Calculated properties

compound & space group & system & expt. & method & remark & volume [Å³/atom] \\
\hline
SnZnO2 & P4mm & at 1 GPa & - & PBE+D3(BJ) & - & 16.0 \\
zinc-blende gallium bismide & - & - & - & DFT (LDA) & - & 30.6 \\
W4GaS8 & F-43m, #216 & -0.75% equibiaxial strain in (001) & - & GFN1-xTB (tight binding) & - & 17.7 \\
wurtzite aluminium arsenide & P63mc, #186 & - & AlAs (F-43m): volume = 22.67 Å³/atom (diffraction) & DFT-PBEsol & doubtful & 22.9 \\
GeHf2O6 & C222 & - & - & DFT-PBEsol & - & 21.7 \\
pyrite-type palladium diselenide & - & under 3 GPa pressure & PdSe2 (Pbca) at ambient pressure: volume = 21.20 Å³/atom (diffraction) & DFT-PBEsol & - & 18.8 \\
Pt & Fm-3m & - & volume = 15.08 Å³/atom (diffraction) & revTPSS & - & 15.0 \\
ordered Sn0.5Ge0.5Sb2Se4 & P2/m, #10 & - & - & revPBE & - & 27.0 \\
ScIn4AlN6 & Cm & -2% uniaxial strain along [100] & - & PET-MAD-S 1.6 (machine-learned potential) & - & 14.3 \\
In3GaTe2Se2 & P3m1 & +1.5% biaxial strain in the (0001) plane & - & PET-OMAD-S+D3(BJ) (machine-learned potential) & - & 29.3 \\
CdS & P63/mmc & - & CdS (F-43m): volume = 24.81 Å³/atom (diffraction) & DFT (LDA) & - & 19.8 \\
HgV2P4O14 & P-1, #2 & - & volume = 12.29 Å³/atom (diffraction) & AM05 & doubtful & 12.1 \\
Ca2SnZrO6 & Fm-3m & at 10 GPa & - & rigid-ion Morse (force field) & - & 12.8 \\
magnesium orthogermanate & P-3m1, #164 & +0.8% strain applied along the [11-20] axis & unstrained Mg2GeO4 (Fd-3m): volume = 10.01 Å³/atom (diffraction) & rigid-ion Morse (force field) & - & 11.4 \\
ordered ScTa0.5Nb0.5O4 & I-4, #82 & -3% equibiaxial strain in (001) & - & DFT-r2SCAN & - & 10.5 \\
zinc-blende beryllium selenide & F-43m, #216 & - & - & DFT-PBEsol & - & 16.9 \\